DFT (r2SCAN) run on Mg2Rh (space group Pnma) finished: flat-surface solar absorptance = 38 %, Q_LSP (−ε′/ε″) at 633 nm = 0.57, 633 nm reflectivity = 61 %, daylight transmittance at a film thickness of 10 nm = 35 %
DFT (r2SCAN) run on CaMgCd (space group P-6m2, No. 187) finished: atomic volume = 27.1 A^3/atom
r2SCAN+rVV10 run on Cu3Te2Se (space group Cmcm, No. 63) finished: crystallographic density D_x = 6.25 g/cm³, energy relative to competing phases = 45 meV per atom, cohesive energy = 3.42 eV per atom, total DOS at the Fermi energy = 0.36 per eV per atom
DFT (r2SCAN) run on Ni3Al2Si4 (space group P-3m1, No. 164) finished: magnetic moment per atom = 0.00 μ_B/atom
r2SCAN, from the optical spectrum run on Na20Sr6P3 (space group P-3, No. 147), wavelength: 633, thickness: 10 finished: intraband plasma energy ħω_p = 3.78 eV
hybrid DFT (HSE06) run on AcAgPo2 (space group P2_1/c, No. 14) finished: calculated minimum direct energy gap = 0.76 eV
G0W0 with spin-orbit coupling run on 3R-BN finished: calculated bandgap = 6.43 eV [lab value: optical gap = 5.95 eV (3-layer polytype, 8 K, micro-photoluminescence)]
DFT (PBEsol) run on SrCdBiH (space group R-3m, No. 166) finished: calculated bandgap = 0.00 eV
hybrid DFT (HSE06) run on CdGeO3 (space group C2/c, No. 15) finished: magnetic moment per atom = 0.00 μ_B/atom
a thermal average over PBEsol's bands (fitted to HSE06's) run on BeO (space group Pbam, No. 55), carriers: holes finished: hole transport effective mass m*_σ from HSE06 bands = 1.369 m_0
DFT (PBEsol) run on Li3BiBrCl5 (space group P1) finished: magnetic moment per atom = 0.00 μ_B/atom
DFT (r2SCAN) run on BaPt (space group P63/mmc) finished: ρ(300 K) = 29.2 μΩ·cm
r2SCAN+rVV10 run on LiSbS2 (space group Cmc2_1, No. 36) finished: energy relative to competing phases = 41 meV per atom
DFT (r2SCAN) run on MnNiAsP (space group P3m1, No. 156) finished: charge-current spin polarization P_j (majority spin positive) = 0.0 %, smallest unscreened plasma frequency for any polarisation direction = 4.36 eV, ħω_p (largest principal component) = 4.78 eV, ρ_0λ = 12.4 10⁻¹⁶ Ω m², resistivity × electron MFP, best axis = 11.6 10⁻¹⁶ Ω m², ρλ along the worst axis = 14.2 10⁻¹⁶ Ω m²
r2SCAN+rVV10, averaged at 300 K run on HfSeIBr (space group Pnma, No. 62) finished: mean hole effective mass m_h* = 1.049 m_0
PBEsol, from the optical spectrum run on ScAgSb2 (space group P4/nmm), wavelength: 1550, thickness: 10 finished: intraband plasma energy ħω_p = 4.90 eV